Calculated properties

1. orthorhombic ordered CdS0.5Te0.5 [Pmc21, orthorhombic]: PBEsol volume 29.2 Å³/atom
2. rhombohedral MgLa2CrO6 [R-3, rhombohedral]: SevenNet-l3i5 (machine-learned potential) volume 12.2 Å³/atom
3. Ge3SnSe2Te2 [P4/mmm]: PBEsol volume 25.2 Å³/atom
4. B2 TiCu: PBEsol volume 14.1 Å³/atom; vs measured: TiCu (P4/mmm): volume 14.08 Å³/atom (diffraction)
5. CaCu5-type lanthanum pentanickel [P6/mmm, hexagonal]: PET-OMat-S (machine-learned potential) volume 14.2 Å³/atom; vs measured: volume 14.42 Å³/atom (diffraction)
6. tetragonal MnFeIr2Co2In2 [P-4m2, tetragonal]: r²SCAN volume 14.6 Å³/atom
7. monoclinic Co2Pt2NiAl [C2/m, monoclinic], +1.5% [001] uniaxial strain: EAM (force field) volume 13.0 Å³/atom
8. TaRuCoAl [Pmmm]: LDA volume 13.3 Å³/atom